According to r2SCAN meta-GGA, Al5As3N2 (R3m) (constrained to the Al5N2P3 lattice) has a density of electronic states g(E) within roughly 0.2 eV on either side of the Fermi level of 0.050 states/eV per atom.
At the HSE06 hybrid DFT level, Cu2ZnSnS4 (I-4) (+1% uniaxial strain along [001]) (remark: without LO-TO splitting) shows a highest-frequency Γ mode without LO–TO splitting of 353 cm^-1. In the lab, unstrained Cu2ZnSnS4 (I-4) shows a highest zone-centre phonon of 352 cm⁻¹ (single crystal, polarised Raman scattering).
According to DFT (PBEsol), Ca6GeO2Si (Imm2) (at p = 2 GPa) has an atomic volume of 19.8 Å³/atom.
At the r2SCAN meta-GGA level, MgCuAgHfTe4 (I-4) shows a directional harmonic mean hole mass ⟨1/m_h*⟩⁻¹ of 1.381 m0, a highest Γ-point phonon frequency of the simulation cell of 230.5 cm^-1 and an enthalpy of mixing ΔH_mix from the I-42m end members MgCu2HfTe4 and MgAg2HfTe4 of -2.117 meV per atom.